Formula & Space group & Case & expt. & Method & Result \\
\hline
Ga3Al5N8 & No. 6 & substitutional Sc on the Al site (Sc(Al)) (site 3 of 4), 1 in 10 & - & r2SCAN meta-GGA & unit cell dimension a 5.077 angstrom; unit-cell parameter b 6.330 angstrom; cell parameter along the c axis 5.481 angstrom; mean distance between the dopant and its 4 nearest neighbours 2.069 angstrom; relative change in mean atomic volume 2.119 % \\
Sr2ScSbO6 & No. 12 & substitutional Bi on the Sb site (Bi(Sb)), 1 in 4 & - & r2SCAN meta-GGA & unit cell dimension a 9.887 angstrom; unit-cell parameter b 5.714 angstrom; cell parameter along the c axis 5.750 angstrom; mean distance between the dopant and its 6 nearest neighbours 2.068 angstrom; relative change in mean atomic volume 1.519 % \\
ScZnSn & No. 62 & - & - & r2SCAN meta-GGA & unit cell dimension a 6.796 angstrom; unit-cell parameter b 4.298 angstrom; cell parameter along the c axis 8.278 angstrom; density 6.292 g/cm3; mean NN distance 2.771 angstrom; minimum atomic pair distance r_min 2.640 angstrom \\
Al6AsP5 & No. 8 & substitutional Si on the P site (Si(P)) (site 2 of 3), 1 in 15 & - & r2SCAN meta-GGA & unit cell dimension a 6.772 angstrom; unit-cell parameter b 11.69 angstrom; cell parameter along the c axis 6.782 angstrom; mean distance between the dopant and its 4 nearest neighbours 2.426 angstrom; relative change in mean atomic volume 0.785 % \\
Sn3Ge4Si3 & No. 44 & substitutional Sb on the Sn site (Sb(Sn)) (site 2 of 3), 1 in 9 & - & r2SCAN meta-GGA & unit cell dimension a 4.159 angstrom; unit-cell parameter b 4.159 angstrom; cell parameter along the c axis 29.53 angstrom; mean distance between the dopant and its 4 nearest neighbours 2.634 angstrom; relative change in mean atomic volume 0.527 % \\
Ca2MgPAs & No. 36 & - & - & HSE06 hybrid DFT & unit cell dimension a 4.219 angstrom; unit-cell parameter b 15.95 angstrom; cell parameter along the c axis 7.305 angstrom; density 2.842 g/cm3; mean NN distance 2.709 angstrom; minimum atomic pair distance r_min 2.528 angstrom \\
Mg5Si3 & I4/mcm & Pb substituting for Si (5-fold site), 8.33% Pb & - & DFT (PBEsol) & unit cell dimension a 6.807 angstrom; cell parameter along the c axis 13.55 angstrom; average distance from the dopant atom to the nearest neighboring atom 2.668 angstrom; relative change in mean atomic volume 2.355 % \\
Ba3ZnN2O & No. 123 & substitutional Ge on the N site (Ge(N)), 1 in 8 & - & r2SCAN meta-GGA & unit cell dimension a 4.146 angstrom; cell parameter along the c axis 9.457 angstrom; average distance from the dopant atom to the nearest neighboring atom 2.204 angstrom; relative change in mean atomic volume 5.136 % \\
Sc2RuCo & No. 123 & - & - & r2SCAN meta-GGA & unit cell dimension a 3.157 angstrom; cell parameter along the c axis 6.267 angstrom \\
Sc2Pt2Ga & No. 71 & - & - & r2SCAN meta-GGA & unit cell dimension a 4.250 angstrom; unit-cell parameter b 5.492 angstrom; cell parameter along the c axis 7.779 angstrom \\
In3NSb2 & No. 119 & substitutional Sn on the In site (Sn(In)) (next to 4 Sb), 1 in 15 & - & r2SCAN meta-GGA & unit cell dimension a 4.275 angstrom; cell parameter along the c axis 17.98 angstrom; mean distance between the dopant and its 4 nearest neighbours 2.782 angstrom; relative change in mean atomic volume 0.333 % \\
MnGa2S2Se2 & No. 1 & - & - & r2SCAN meta-GGA & unit cell dimension a 5.567 angstrom; unit-cell parameter b 5.598 angstrom; cell parameter along the c axis 6.543 angstrom \\
Ti3ZnAl & C2/c & Si substituting for Al, 1 in 6 & - & r2SCAN meta-GGA & unit cell dimension a 3.971 angstrom; unit-cell parameter b 20.09 angstrom; cell parameter along the c axis 3.972 angstrom; mean distance between the dopant and its 12 nearest neighbours 2.783 angstrom; relative change in mean atomic volume -0.753 % \\
ZrS3 & P21/m & Al substituting for Zr, 1 in 8 & - & r²SCAN+rVV10 & unit cell dimension a 5.115 angstrom; unit-cell parameter b 3.646 angstrom; cell parameter along the c axis 9.123 angstrom; mean distance between the dopant and its 8 nearest neighbours 2.717 angstrom; relative change in mean atomic volume 1.018 % \\
Co2ZnSn4 & No. 166 & - & - & r2SCAN meta-GGA & unit cell dimension a 4.215 angstrom; cell parameter along the c axis 26.00 angstrom; density 8.194 g/cm3; mean NN distance 2.565 angstrom; minimum atomic pair distance r_min 2.495 angstrom \\
WMo4Ge10 & No. 69 & - & - & r2SCAN meta-GGA & unit cell dimension a 4.696 angstrom; unit-cell parameter b 8.188 angstrom; cell parameter along the c axis 23.48 angstrom; density 9.522 g/cm3; mean NN distance 2.664 angstrom; minimum atomic pair distance r_min 2.647 angstrom \\
ilmenite-type CuVO3 & No. 148 & substitutional Te on the vanadium site (Te(V)), 1 in 8 & - & r2SCAN meta-GGA & unit cell dimension a 4.987 angstrom; cell parameter along the c axis 14.12 angstrom; mean distance between the dopant and its 3 nearest neighbours 1.939 angstrom; relative change in mean atomic volume 2.794 % \\
Ca2CdAs2 & Cmc21 & - & a = 4.316, b = 16.506, c = 7.142 Å (single crystal, single-crystal X-ray diffraction, on the paper's own axes) & HSE06 hybrid DFT & unit cell dimension a 4.318 angstrom; unit-cell parameter b 16.45 angstrom; cell parameter along the c axis 7.231 angstrom; density 4.429 g/cm3; mean NN distance 2.797 angstrom; minimum atomic pair distance r_min 2.656 angstrom \\
MgS & P42/mnm & - & - & HSE06 hybrid DFT & unit cell dimension a 6.828 angstrom; cell parameter along the c axis 4.054 angstrom \\
BaFe2F8 & No. 5 & substitutional Cl on the F site (Cl(F)) (site 2 of 4), 1 in 24 & - & HSE06 hybrid DFT & unit cell dimension a 14.17 angstrom; unit-cell parameter b 4.709 angstrom; cell parameter along the c axis 4.850 angstrom; average distance from the dopant atom to the nearest neighboring atom 2.283 angstrom; relative change in mean atomic volume 3.563 % \\
SrLa2SnO6 & No. 148 & - & - & r2SCAN meta-GGA & unit cell dimension a 6.122 angstrom; cell parameter along the c axis 14.45 angstrom \\
BaRh6Ge4 & P-6m2 & - & - & r2SCAN meta-GGA & unit cell dimension a 7.247 angstrom; cell parameter along the c axis 3.896 angstrom \\
CsAgF3 & I4/mcm & - & a = 6.489, c = 8.52 Å (tetragonal distorted perovskite) & DFT (PBEsol) & unit cell dimension a 6.295 angstrom; cell parameter along the c axis 8.695 angstrom; density 5.739 g/cm3; mean NN distance 2.316 angstrom; mean bond length at the Cs site for 12-fold coordination 3.125 angstrom \\
Ca2Ag & No. 62 & - & - & r2SCAN meta-GGA & unit cell dimension a 6.200 angstrom; unit-cell parameter b 4.394 angstrom; cell parameter along the c axis 14.61 angstrom \\